Computed values

Within PBEsol+U, ZnO (F-43m) is found to have a G$_{Hill}$ of 42.40 GPa, a VRH-averaged elastic modulus E of 115.9 GPa, a second-order elastic constant C$_{11}$ of 172.4 GPa, a second-order elastic constant C$_{12}$ of 131.1 GPa and a second-order elastic constant C$_{44}$ of 68.31 GPa. Measurements on ZnO (P63mc) find a shear modulus of 44.2 GPa. Measurements on ZnO (wurtzite, P63mc) find a Young's modulus of 124 GPa (Voigt average from measured single-crystal stiffnesses). body-centered cubic V (P = 2.5 GPa) was studied in PBEsol, where its lattice constant a equals 2.948 Å, its calculated density equals 6.606 g/cc, its average distance from each atom to its closest neighbor equals 2.553 Å, its shortest V–neighbor distance in the first coordination shell equals 2.553 Å, its largest V–ligand distance in the first coordination shell equals 2.553 Å and its relative volume change equals -1.236 %. In experiments on V (Im-3m) at ambient pressure, a = 3.028 Å (polycrystal, wire, before zinc uptake, X-ray diffraction) and the density is 6100 kg/m³ (at STP). CdPbSc$_{4}$ (No. 187) was studied in PBEsol, where its mean density of states in a window of roughly ±0.2 eV centred on E$_{F}$ equals 1.396 states/eV per atom. ordered Hf$_{0.6}$Ti$_{0.4}$N (No. 166) (uniaxial strain ∥ [0001]: +2%) was studied in PBE, where its mean ε$_{trans}$ equals -0.553 %. Within r2SCAN, rutile-type O$_{2}$Ta ((001) plane strained biaxially by +1%) is found to have a lattice constant a of 5.024 Å, a c-axis length of 2.831 Å, a calculated density of 9.899 g/cc, an average distance from each atom to its closest neighbor of 2.017 Å, a shortest O–neighbor distance in the first coordination shell of 2.017 Å and a largest O–ligand distance in the first coordination shell of 2.088 Å. In the lab, unstrained O2Ta (tetragonal, P42/mnm) shows a = 4.709, c = 3.065 Å and a density of 10 g/cm³ (298 K). WNbSi2 (Immm) was studied in PET-OMat-S (machine-learned potential), where its lowest zone-center optical phonon frequency (negative if imaginary) equals -139.9 cm^-1. Within PBE, ordered In$_{0.5}$Ga$_{0.5}$N (No. 156) ((11$\bar{2}$0) plane strained biaxially by -1.5%) is found to have a (11$\bar{2}$0) out-of-plane strain of 1.207 %. NaYZr2O6 (Amm2) (at 1.5 GPa) was studied in PBE, where its directional harmonic mean hole mass ⟨1/m$_{h}$*⟩⁻¹ equals 1.740 mₑ. N$_{2}$NbZr (No. 164) was studied in r2SCAN (remark: doubtful: it includes the strain energy of another functional's geometry), where its energy per atom referenced to the P3m1 atomic arrangement equals 9.237 meV/atom. Within PBEsol+D3, MgO$_{3}$Zn$_{2}$ (No. 8) (Cm ordering, 44% unlike pairs) is found to have an enthalpy of formation of -1.94 eV/atom. Within PBE+D3(BJ), MoS$_{8}$Sn$_{3}$ (No. 187) is found to have a lowest zone-center optical phonon frequency (negative if imaginary) of -68.19 cm^-1. C$_{2}$GePb$_{2}$ (No. 160) (P = 6 GPa) was studied in rVV10, where its mean density of states in a window of roughly ±0.2 eV centred on E$_{F}$ equals 0.310 states/eV per atom. Within PBEsol, BaPbHf2O6 (P4/mmm) (remark: doubtful) is found to have an average electron effective mass of 0.81 mₑ. CaCrO$_{5}$Si (No. 15) was studied in PBE+U, where its magnetic moment per atom equals 0.25 Bohr magnetons per atom. B$_{2}$LuRu$_{3}$ (No. 191) was studied in PBEsol, where its computed E$_{gap}$ equals 0.00 eV. As measured, B2LuRu3 (P6/mmm) has a band gap of 0 eV (a metal, no gap). Within PBE, CdSSeZn (No. 24) is found to have an enthalpy of formation of -0.69 eV/atom.